MACE-MPA-0 (machine-learned potential) gives Fe$_{2}$VTi [No. 123] an atomic volume of 12.4 Å3/atom.
DFT-PBE gives Si3C2 [Cm] (+0.8% uniaxial strain along [010]) a near-Fermi-level density of states (DOS, window half-width ≈ 0.2 eV) of 0.151 states/eV per atom, a strain energy per atom of 0.476 meV atom⁻¹ and a tension-positive uniaxial stress of 1.967 GPa.
DFT-PBEsol gives InCuAg [No. 156] an atomic volume of 17.0 Å3/atom.
DFT-PBEsol gives Fe$_{2}$Cr [No. 69] (remark: not the ground state) a unit-cell parameter a of 2.837 Å, a cell length b of 3.897 Å, a cell parameter along the c axis of 11.85 Å, a mass density of 8.302 g/cm3 and an average nearest-neighbor distance of 2.410 Å.
r²SCAN+rVV10 gives ordered Sn$_{0.5}$Ge$_{0.25}$Si$_{0.25}$ [No. 115] (remark: doubtful: the gap is so narrow that the bands may be inverted) a directionally averaged hole effective mass (harmonic mean) of 0.051 m_e.
DFT (r2SCAN) gives InScN2 [Cm] a Debye temperature (elastic) of 413.6 K.
MACE-MPA-0 (machine-learned potential) predicts that MoW$_{2}$Si$_{6}$ [No. 12] (+1% biaxial strain in (010), no Poisson relaxation) has a lowest optical phonon frequency at Γ (imaginary shown as negative) of 114.5 cm⁻¹.
DFT-PBEsol gives Al$_{2}$Ni$_{2}$CoTi [No. 156] ((0001) in-plane biaxial strain of +3%) an atomic volume of 12.6 Å3/atom.
Experimentally, PtFe3 (Pm-3m) has an ordered moment of 2.7 μB (for Fe). DFT (LDA) predicts that L12-ordered PtFe$_{3}$ has a near-Fermi-level density of states (DOS, window half-width ≈ 0.2 eV) of 1.474 states/eV per atom and a largest atomic spin magnetic moment of 0.000 Bohr magnetons.
LDA+U gives a sheet of Mg2SnBr6 a VBM depth below vacuum of 6.67 eV.
DFT (LDA) predicts that Ta3Mo3C2N [P3] (remark: doubtful: it includes the strain energy of another functional's geometry) has an enthalpy of formation of -0.64 eV/atom.
HSE06@PBE predicts that ordered GaSe$_{0.5}$S$_{0.5}$ [No. 187] ((0001) in-plane biaxial strain of -3.6%) has a calculated smallest valence-to-conduction band gap at the same k-point of 3.016 eV.
DFT-PBEsol predicts that Al$_{3}$Hf$_{3}$C$_{5}$ [No. 194] (external pressure of 5 GPa) has a near-Fermi-level density of states (DOS, window half-width ≈ 0.4 eV) of 0.081 states/eV per atom.
MS2 predicts that a two-dimensional structure of PtSSe (remark: doubtful) has an electron affinity of 4.76 eV.
In experiments on unstrained PbTiO3 (P4mm), the volume is 12.63 Å³/atom (diffraction). WC predicts that tetragonal lead(II) titanate [No. 99] ((100) in-plane biaxial strain of +0.75%) has an atomic volume of 12.6 Å3/atom.
DFT-PBE gives NiRuHfSi$_{2}$ [No. 119] a near-Fermi-level density of states (DOS, window half-width ≈ 0.2 eV) of 0.449 states/eV per atom.
hybrid DFT (HSE06) gives ordered Al$_{0.5}$In$_{0.5}$GaO$_{3}$ [No. 164] a calculated smallest valence-to-conduction band gap at the same k-point of 3.945 eV.
DFT-PBEsol gives a two-dimensional structure of MoS$_{2}$ (moly disulfide) (remark: without LO-TO splitting) a highest optical phonon frequency at Γ of 473 cm⁻¹.
PET-OMAD-S (machine-learned potential) predicts that Ti$_{2}$PbBaO$_{6}$ [No. 123] has an atomic volume of 12.3 Å3/atom.
GFN1-xTB (tight binding) predicts that ordered Si$_{0.5}$Ge$_{0.5}$ [No. 40] (uniaxially strained by -0.8% along [100]) has a strain energy per atom of 0.527 meV atom⁻¹ and a tension-positive uniaxial stress of -0.904 GPa.
Experimentally, Zr0.5Ti0.5O2 (alloy, Pbcn) has a band gap of 3.65 eV (diffuse reflectance at room temperature). hybrid DFT (HSE06) gives ordered Zr$_{0.5}$Ti$_{0.5}$O$_{2}$ [No. 115] a calculated smallest valence-to-conduction band gap at the same k-point of 3.940 eV.
DFT-PBEsol predicts that Fe4Co2PtNi [C2/m] has a near-Fermi-level density of states (DOS, window half-width ≈ 0.2 eV) of 0.886 states/eV per atom, a spin polarization near the Fermi level of -58.88 % and a largest atomic spin magnetic moment of 2.680 Bohr magnetons.
DFT-PBE predicts that ReMoO6 [Cmmm] has an atomic volume of 15.0 Å3/atom.
When CuAl (C2/m) at ambient pressure is measured, the volume is 14.03 Å³/atom (diffraction). AM05 gives CuAl [No. 221] (external pressure of 6 GPa) an atomic volume of 12.4 Å3/atom.